First-principles data

With DFT-LDA, we obtain for VTaC2 in P4/mmm a density of states N(E) averaged over approximately E_F ± 0.2 eV of 0.484 states/eV per atom and an average Fermi velocity of 5.315 10⁵ m/s.
With DFT-LDA, we obtain for hexagonal CdSe (+3% strain along [112̄0], no Poisson relaxation) (remark: without LO-TO splitting) a maximum zone-center phonon frequency (no LO-TO splitting) of 184 cm-1.
Calculations on 2H-AlCuO₂ ((0001)-plane biaxial strain: +2%, cell clamped out of plane) with HSE yield a calculated E_g^dir of 4.017 eV.
With GGA-PBEsol, we obtain for Sn₃Hf₃N₈ in No. 166 (under biaxial strain of -2% in the (112̄0) plane) (remark: doubtful: the gap is so narrow that the bands may be inverted) a directionally averaged hole effective mass (harmonic mean) of 0.335 m_e.
With HSE06@PBE, we obtain for ordered W₀.₅Mo₀.₅O₃ in No. 38 (shear strain of +3.6% between the [100] and [010] directions) a calculated E_g^dir of 2.910 eV.
With RPBE, we obtain for Bi₄SrBaO₁₂ in No. 10 an electron effective mass of 0.44 m_e.
With DFT-LDA, we obtain for ordered Sn₀.₂₅Ge₀.₆₂₅Si₀.₁₂₅ in No. 121 (under biaxial strain of -2% in the (001) plane) a calculated bandgap of 0.00 eV.
Experimentally, unstrained NaNO2 (Imm2) has an optical gap of 3.14 eV (293.15 K, optical absorption edge). With HSE06@PBE, we obtain for NaNO2 in Imm2 (+1.6% uniaxial strain along [001], other dimensions held) a calculated E_g^dir of 4.562 eV.